First-principles data

NdPd₃H₄ (P4̄2₁m, #113) was studied in PET-OMat, harmonic, on a structure that the potential relaxed and DFT didn't, where its minimum optical mode frequency at Γ from a machine-learning force field (MLFF, imaginary modes negative) equals -76 1/cm, its highest Γ-point phonon frequency without LO-TO splitting (machine-learning potential) equals 1383 1/cm, its lowest cell-doubling zone-boundary phonon frequency (MLIP, imaginary modes shown as negative) equals -79 1/cm, its imaginary soft-mode frequency from an ML potential (most negative value, 0 if none) equals -79 1/cm and its maximum phonon frequency (machine-learning potential) equals 1383 1/cm.

Within PET-MAD, harmonic, on a structure that the potential relaxed and DFT didn't, Zr(CO₃)₂ (zirconium(IV) carbonate) (P2₁/c, #14) is found to have a minimum optical mode frequency at Γ from a machine-learning force field (MLFF, imaginary modes negative) of 66 1/cm, a highest Γ-point phonon frequency without LO-TO splitting (machine-learning potential) of 1563 1/cm, a lowest cell-doubling zone-boundary phonon frequency (MLIP, imaginary modes shown as negative) of 45 1/cm and a maximum phonon frequency (machine-learning potential) of 1618 1/cm.

CoWBO6 (C2) was studied in PET-MAD, harmonic, on a structure that the potential relaxed and DFT didn't, where its minimum optical mode frequency at Γ from a machine-learning force field (MLFF, imaginary modes negative) equals 14 1/cm, its highest Γ-point phonon frequency without LO-TO splitting (machine-learning potential) equals 1550 1/cm, its lowest cell-doubling zone-boundary phonon frequency (MLIP, imaginary modes shown as negative) equals 4 1/cm, its imaginary soft-mode frequency from an ML potential (most negative value, 0 if none) equals 0 1/cm, its maximum phonon frequency (machine-learning potential) equals 1557 1/cm and its average vibrational frequency calculated with a machine-learned force field equals 485 1/cm.

Mn2Rh2S5 (P3m1) was studied in PET-OMat, harmonic, on a structure that the potential relaxed and DFT didn't, where its minimum optical mode frequency at Γ from a machine-learning force field (MLFF, imaginary modes negative) equals 14 1/cm, its highest Γ-point phonon frequency without LO-TO splitting (machine-learning potential) equals 372 1/cm, its lowest cell-doubling zone-boundary phonon frequency (MLIP, imaginary modes shown as negative) equals -8 1/cm and its maximum phonon frequency (machine-learning potential) equals 372 1/cm.

Sc2Pd5Bi3 (P3m1) was studied in PET-MAD, harmonic, on a structure that the potential relaxed and DFT didn't, where its minimum optical mode frequency at Γ from a machine-learning force field (MLFF, imaginary modes negative) equals 5 1/cm, its highest Γ-point phonon frequency without LO-TO splitting (machine-learning potential) equals 220 1/cm, its lowest cell-doubling zone-boundary phonon frequency (MLIP, imaginary modes shown as negative) equals -78 1/cm, its imaginary soft-mode frequency from an ML potential (most negative value, 0 if none) equals -78 1/cm and its maximum phonon frequency (machine-learning potential) equals 229 1/cm.

CoSnGe (P4/nmm, #129) was studied in PET-MAD, harmonic, on a structure that the potential relaxed and DFT didn't, where its minimum optical mode frequency at Γ from a machine-learning force field (MLFF, imaginary modes negative) equals 75 1/cm, its highest Γ-point phonon frequency without LO-TO splitting (machine-learning potential) equals 224 1/cm, its lowest cell-doubling zone-boundary phonon frequency (MLIP, imaginary modes shown as negative) equals 51 1/cm, its imaginary soft-mode frequency from an ML potential (most negative value, 0 if none) equals 0 1/cm, its maximum phonon frequency (machine-learning potential) equals 244 1/cm and its average vibrational frequency calculated with a machine-learned force field equals 154 1/cm.

Pt₂O₂(SeO₃) (Cmcm, #63) was studied in PET-MAD, harmonic, on a structure that the potential relaxed and DFT didn't, where its minimum optical mode frequency at Γ from a machine-learning force field (MLFF, imaginary modes negative) equals 73 1/cm, its highest Γ-point phonon frequency without LO-TO splitting (machine-learning potential) equals 791 1/cm, its lowest cell-doubling zone-boundary phonon frequency (MLIP, imaginary modes shown as negative) equals 24 1/cm, its imaginary soft-mode frequency from an ML potential (most negative value, 0 if none) equals 0 1/cm, its maximum phonon frequency (machine-learning potential) equals 795 1/cm and its average vibrational frequency calculated with a machine-learned force field equals 371 1/cm.

Ti₆Ge (P6̄m2, #187) was studied in PET-OMat, harmonic, on a structure that the potential relaxed and DFT didn't, where its minimum optical mode frequency at Γ from a machine-learning force field (MLFF, imaginary modes negative) equals 18 1/cm, its highest Γ-point phonon frequency without LO-TO splitting (machine-learning potential) equals 305 1/cm, its lowest cell-doubling zone-boundary phonon frequency (MLIP, imaginary modes shown as negative) equals 9 1/cm, its imaginary soft-mode frequency from an ML potential (most negative value, 0 if none) equals 0 1/cm, its maximum phonon frequency (machine-learning potential) equals 305 1/cm and its average vibrational frequency calculated with a machine-learned force field equals 185 1/cm.

BaCaPd₂O₅ (P2₁, #4) was studied in PET-MAD, harmonic, on a structure that the potential relaxed and DFT didn't, where its minimum optical mode frequency at Γ from a machine-learning force field (MLFF, imaginary modes negative) equals 15 1/cm, its highest Γ-point phonon frequency without LO-TO splitting (machine-learning potential) equals 625 1/cm, its lowest cell-doubling zone-boundary phonon frequency (MLIP, imaginary modes shown as negative) equals 7 1/cm, its imaginary soft-mode frequency from an ML potential (most negative value, 0 if none) equals 0 1/cm, its maximum phonon frequency (machine-learning potential) equals 642 1/cm and its average vibrational frequency calculated with a machine-learned force field equals 303 1/cm.

Within PET-MAD, harmonic, on a structure that the potential relaxed and DFT didn't, Mg2Ta2O5 (P-3) is found to have a minimum optical mode frequency at Γ from a machine-learning force field (MLFF, imaginary modes negative) of 33 1/cm, a highest Γ-point phonon frequency without LO-TO splitting (machine-learning potential) of 810 1/cm, a lowest cell-doubling zone-boundary phonon frequency (MLIP, imaginary modes shown as negative) of 18 1/cm, an imaginary soft-mode frequency from an ML potential (most negative value, 0 if none) of 0 1/cm, a maximum phonon frequency (machine-learning potential) of 810 1/cm and an average vibrational frequency calculated with a machine-learned force field of 359 1/cm.

Experiment gives SrCO3 (Pnma) a highest zone-centre phonon of 1546 cm⁻¹ (298 K, Raman spectroscopy). SrCO₃ (strontium carbonate) (P6̄2c, #190) was studied in a learned potential, harmonic, on a structure that the potential relaxed and DFT didn't, where its minimum optical mode frequency at Γ from a machine-learning force field (MLFF, imaginary modes negative) equals 34 1/cm, its highest Γ-point phonon frequency without LO-TO splitting (machine-learning potential) equals 1451 1/cm, its lowest cell-doubling zone-boundary phonon frequency (MLIP, imaginary modes shown as negative) equals -61 1/cm, its imaginary soft-mode frequency from an ML potential (most negative value, 0 if none) equals -67 1/cm and its maximum phonon frequency (machine-learning potential) equals 1573 1/cm.

NiTiB₆N₆F₆ (P312, #149) was studied in a learned potential, harmonic, on a structure that the potential relaxed and DFT didn't, where its minimum optical mode frequency at Γ from a machine-learning force field (MLFF, imaginary modes negative) equals 7 1/cm, its highest Γ-point phonon frequency without LO-TO splitting (machine-learning potential) equals 1393 1/cm, its lowest cell-doubling zone-boundary phonon frequency (MLIP, imaginary modes shown as negative) equals 3 1/cm, its imaginary soft-mode frequency from an ML potential (most negative value, 0 if none) equals 0 1/cm, its maximum phonon frequency (machine-learning potential) equals 1561 1/cm and its average vibrational frequency calculated with a machine-learned force field equals 633 1/cm.

AuGaHfO₃ (P2₁/c, #14) was studied in PET-MAD, harmonic, on a structure that the potential relaxed and DFT didn't, where its minimum optical mode frequency at Γ from a machine-learning force field (MLFF, imaginary modes negative) equals 33 1/cm, its highest Γ-point phonon frequency without LO-TO splitting (machine-learning potential) equals 800 1/cm, its lowest cell-doubling zone-boundary phonon frequency (MLIP, imaginary modes shown as negative) equals 14 1/cm, its imaginary soft-mode frequency from an ML potential (most negative value, 0 if none) equals 0 1/cm, its maximum phonon frequency (machine-learning potential) equals 802 1/cm and its average vibrational frequency calculated with a machine-learned force field equals 311 1/cm.

Within PET-MAD, harmonic, on a structure that the potential relaxed and DFT didn't, Zr₂TiN₄ (Pbam, #55) is found to have a minimum optical mode frequency at Γ from a machine-learning force field (MLFF, imaginary modes negative) of -132 1/cm, a highest Γ-point phonon frequency without LO-TO splitting (machine-learning potential) of 728 1/cm, a lowest cell-doubling zone-boundary phonon frequency (MLIP, imaginary modes shown as negative) of -154 1/cm, an imaginary soft-mode frequency from an ML potential (most negative value, 0 if none) of -154 1/cm and a maximum phonon frequency (machine-learning potential) of 755 1/cm.

BaMgSn₂Se₆ (I4/mcm, #140) was studied in PET-MAD, harmonic, on a structure that the potential relaxed and DFT didn't, where its minimum optical mode frequency at Γ from a machine-learning force field (MLFF, imaginary modes negative) equals 39 1/cm, its highest Γ-point phonon frequency without LO-TO splitting (machine-learning potential) equals 335 1/cm, its lowest cell-doubling zone-boundary phonon frequency (MLIP, imaginary modes shown as negative) equals 21 1/cm, its imaginary soft-mode frequency from an ML potential (most negative value, 0 if none) equals 0 1/cm, its maximum phonon frequency (machine-learning potential) equals 344 1/cm and its average vibrational frequency calculated with a machine-learned force field equals 138 1/cm.

Sr₂FeAuS₄ (Pmc2₁, #26) was studied in PET-OMat, harmonic, on a structure that the potential relaxed and DFT didn't, where its minimum optical mode frequency at Γ from a machine-learning force field (MLFF, imaginary modes negative) equals 22 1/cm, its highest Γ-point phonon frequency without LO-TO splitting (machine-learning potential) equals 381 1/cm, its lowest cell-doubling zone-boundary phonon frequency (MLIP, imaginary modes shown as negative) equals 10 1/cm, its imaginary soft-mode frequency from an ML potential (most negative value, 0 if none) equals 0 1/cm, its maximum phonon frequency (machine-learning potential) equals 381 1/cm and its average vibrational frequency calculated with a machine-learned force field equals 156 1/cm.

SrAu₄S₃ (R3̄c, #167) was studied in PET-MAD, harmonic, on a structure that the potential relaxed and DFT didn't, where its minimum optical mode frequency at Γ from a machine-learning force field (MLFF, imaginary modes negative) equals 18 1/cm, its highest Γ-point phonon frequency without LO-TO splitting (machine-learning potential) equals 359 1/cm, its lowest cell-doubling zone-boundary phonon frequency (MLIP, imaginary modes shown as negative) equals 24 1/cm, its imaginary soft-mode frequency from an ML potential (most negative value, 0 if none) equals 0 1/cm, its maximum phonon frequency (machine-learning potential) equals 363 1/cm and its average vibrational frequency calculated with a machine-learned force field equals 155 1/cm.

Within PET-OMat, harmonic, on a structure that the potential relaxed and DFT didn't, Ho2CrO2S4 (P21/m) is found to have a minimum optical mode frequency at Γ from a machine-learning force field (MLFF, imaginary modes negative) of -1 1/cm, a highest Γ-point phonon frequency without LO-TO splitting (machine-learning potential) of 546 1/cm, a lowest cell-doubling zone-boundary phonon frequency (MLIP, imaginary modes shown as negative) of -1 1/cm and a maximum phonon frequency (machine-learning potential) of 557 1/cm.

BaMg₂In₂N₄ (P4/m, #83) was studied in PET-MAD, harmonic, on a structure that the potential relaxed and DFT didn't, where its minimum optical mode frequency at Γ from a machine-learning force field (MLFF, imaginary modes negative) equals 45 1/cm, its highest Γ-point phonon frequency without LO-TO splitting (machine-learning potential) equals 638 1/cm, its lowest cell-doubling zone-boundary phonon frequency (MLIP, imaginary modes shown as negative) equals 40 1/cm, its imaginary soft-mode frequency from an ML potential (most negative value, 0 if none) equals 0 1/cm, its maximum phonon frequency (machine-learning potential) equals 649 1/cm and its average vibrational frequency calculated with a machine-learned force field equals 307 1/cm.

NbOF (P2/m, #10) was studied in PET-OMat, harmonic, on a structure that the potential relaxed and DFT didn't, where its minimum optical mode frequency at Γ from a machine-learning force field (MLFF, imaginary modes negative) equals 36 1/cm, its highest Γ-point phonon frequency without LO-TO splitting (machine-learning potential) equals 595 1/cm, its lowest cell-doubling zone-boundary phonon frequency (MLIP, imaginary modes shown as negative) equals -19 1/cm, its imaginary soft-mode frequency from an ML potential (most negative value, 0 if none) equals -19 1/cm and its maximum phonon frequency (machine-learning potential) equals 644 1/cm.

Ca3Hf2Ge (Pm) was studied in PET-OMat, harmonic, on a structure that the potential relaxed and DFT didn't, where its minimum optical mode frequency at Γ from a machine-learning force field (MLFF, imaginary modes negative) equals 7 1/cm, its highest Γ-point phonon frequency without LO-TO splitting (machine-learning potential) equals 221 1/cm, its lowest cell-doubling zone-boundary phonon frequency (MLIP, imaginary modes shown as negative) equals -35 1/cm, its imaginary soft-mode frequency from an ML potential (most negative value, 0 if none) equals -35 1/cm and its maximum phonon frequency (machine-learning potential) equals 221 1/cm.

Bi₂Ge₂S₅ (Pnma, #62) was studied in PET-MAD, harmonic, on a structure that the potential relaxed and DFT didn't, where its minimum optical mode frequency at Γ from a machine-learning force field (MLFF, imaginary modes negative) equals 2 1/cm, its highest Γ-point phonon frequency without LO-TO splitting (machine-learning potential) equals 299 1/cm, its lowest cell-doubling zone-boundary phonon frequency (MLIP, imaginary modes shown as negative) equals 2 1/cm, its imaginary soft-mode frequency from an ML potential (most negative value, 0 if none) equals 0 1/cm, its maximum phonon frequency (machine-learning potential) equals 302 1/cm and its average vibrational frequency calculated with a machine-learned force field equals 155 1/cm.

Within PET-MAD, harmonic, on a structure that the potential relaxed and DFT didn't, HfSi3 (Pmma) is found to have a minimum optical mode frequency at Γ from a machine-learning force field (MLFF, imaginary modes negative) of 44 1/cm, a highest Γ-point phonon frequency without LO-TO splitting (machine-learning potential) of 509 1/cm, a lowest cell-doubling zone-boundary phonon frequency (MLIP, imaginary modes shown as negative) of 13 1/cm, an imaginary soft-mode frequency from an ML potential (most negative value, 0 if none) of 0 1/cm, a maximum phonon frequency (machine-learning potential) of 509 1/cm and an average vibrational frequency calculated with a machine-learned force field of 259 1/cm.

Within PET-OMat, harmonic, on a structure that the potential relaxed and DFT didn't, Sr₄CaSi₂ (C2/m, #12) is found to have a minimum optical mode frequency at Γ from a machine-learning force field (MLFF, imaginary modes negative) of 14 1/cm, a highest Γ-point phonon frequency without LO-TO splitting (machine-learning potential) of 239 1/cm, a lowest cell-doubling zone-boundary phonon frequency (MLIP, imaginary modes shown as negative) of -12 1/cm, an imaginary soft-mode frequency from an ML potential (most negative value, 0 if none) of -12 1/cm and a maximum phonon frequency (machine-learning potential) of 252 1/cm.

Within PET-MAD, harmonic, on a structure that the potential relaxed and DFT didn't, Y₃WN₅ (P2₁/m, #11) is found to have a minimum optical mode frequency at Γ from a machine-learning force field (MLFF, imaginary modes negative) of 67 1/cm, a highest Γ-point phonon frequency without LO-TO splitting (machine-learning potential) of 915 1/cm, a lowest cell-doubling zone-boundary phonon frequency (MLIP, imaginary modes shown as negative) of 40 1/cm, an imaginary soft-mode frequency from an ML potential (most negative value, 0 if none) of 0 1/cm, a maximum phonon frequency (machine-learning potential) of 915 1/cm and an average vibrational frequency calculated with a machine-learned force field of 351 1/cm.

Within PET-OMat, harmonic, on a structure that the potential relaxed and DFT didn't, CrMnAsF (Pmmn, #59) is found to have a minimum optical mode frequency at Γ from a machine-learning force field (MLFF, imaginary modes negative) of 51 1/cm, a highest Γ-point phonon frequency without LO-TO splitting (machine-learning potential) of 369 1/cm, a lowest cell-doubling zone-boundary phonon frequency (MLIP, imaginary modes shown as negative) of 28 1/cm, an imaginary soft-mode frequency from an ML potential (most negative value, 0 if none) of 0 1/cm, a maximum phonon frequency (machine-learning potential) of 369 1/cm and an average vibrational frequency calculated with a machine-learned force field of 164 1/cm.

Sr₃VSb₃ (C2/m, #12) was studied in PET-OMat, harmonic, on a structure that the potential relaxed and DFT didn't, where its minimum optical mode frequency at Γ from a machine-learning force field (MLFF, imaginary modes negative) equals 29 1/cm, its highest Γ-point phonon frequency without LO-TO splitting (machine-learning potential) equals 250 1/cm, its lowest cell-doubling zone-boundary phonon frequency (MLIP, imaginary modes shown as negative) equals 16 1/cm, its imaginary soft-mode frequency from an ML potential (most negative value, 0 if none) equals 0 1/cm, its maximum phonon frequency (machine-learning potential) equals 250 1/cm and its average vibrational frequency calculated with a machine-learned force field equals 104 1/cm.

SnGeO (Cmcm, #63) was studied in PET-MAD, harmonic, on a structure that the potential relaxed and DFT didn't, where its minimum optical mode frequency at Γ from a machine-learning force field (MLFF, imaginary modes negative) equals -126 1/cm, its highest Γ-point phonon frequency without LO-TO splitting (machine-learning potential) equals 562 1/cm, its lowest cell-doubling zone-boundary phonon frequency (MLIP, imaginary modes shown as negative) equals -134 1/cm, its imaginary soft-mode frequency from an ML potential (most negative value, 0 if none) equals -134 1/cm and its maximum phonon frequency (machine-learning potential) equals 562 1/cm.

Within PET-OMat, harmonic, on a structure that the potential relaxed and DFT didn't, Cu₄IrO₄ (Immm, #71) is found to have a minimum optical mode frequency at Γ from a machine-learning force field (MLFF, imaginary modes negative) of 99 1/cm, a highest Γ-point phonon frequency without LO-TO splitting (machine-learning potential) of 663 1/cm, a lowest cell-doubling zone-boundary phonon frequency (MLIP, imaginary modes shown as negative) of 24 1/cm, an imaginary soft-mode frequency from an ML potential (most negative value, 0 if none) of 0 1/cm, a maximum phonon frequency (machine-learning potential) of 665 1/cm and an average vibrational frequency calculated with a machine-learned force field of 309 1/cm.

Nb₇C₂ (Pmn2₁, #31) was studied in PET-MAD, harmonic, on a structure that the potential relaxed and DFT didn't, where its minimum optical mode frequency at Γ from a machine-learning force field (MLFF, imaginary modes negative) equals 11 1/cm, its highest Γ-point phonon frequency without LO-TO splitting (machine-learning potential) equals 646 1/cm, its lowest cell-doubling zone-boundary phonon frequency (MLIP, imaginary modes shown as negative) equals 5 1/cm, its imaginary soft-mode frequency from an ML potential (most negative value, 0 if none) equals 0 1/cm, its maximum phonon frequency (machine-learning potential) equals 651 1/cm and its average vibrational frequency calculated with a machine-learned force field equals 254 1/cm.

Within PET-MAD, harmonic, on a structure that the potential relaxed and DFT didn't, HfNbSi₂ (P2₁/c, #14) is found to have a minimum optical mode frequency at Γ from a machine-learning force field (MLFF, imaginary modes negative) of 38 1/cm, a highest Γ-point phonon frequency without LO-TO splitting (machine-learning potential) of 438 1/cm, a lowest cell-doubling zone-boundary phonon frequency (MLIP, imaginary modes shown as negative) of 20 1/cm, an imaginary soft-mode frequency from an ML potential (most negative value, 0 if none) of 0 1/cm, a maximum phonon frequency (machine-learning potential) of 438 1/cm and an average vibrational frequency calculated with a machine-learned force field of 233 1/cm.

Within PET-MAD, harmonic, on a structure that the potential relaxed and DFT didn't, CuAuSe (Pnma, #62) is found to have a minimum optical mode frequency at Γ from a machine-learning force field (MLFF, imaginary modes negative) of 24 1/cm, a highest Γ-point phonon frequency without LO-TO splitting (machine-learning potential) of 268 1/cm, a lowest cell-doubling zone-boundary phonon frequency (MLIP, imaginary modes shown as negative) of 21 1/cm, an imaginary soft-mode frequency from an ML potential (most negative value, 0 if none) of 0 1/cm, a maximum phonon frequency (machine-learning potential) of 272 1/cm and an average vibrational frequency calculated with a machine-learned force field of 125 1/cm.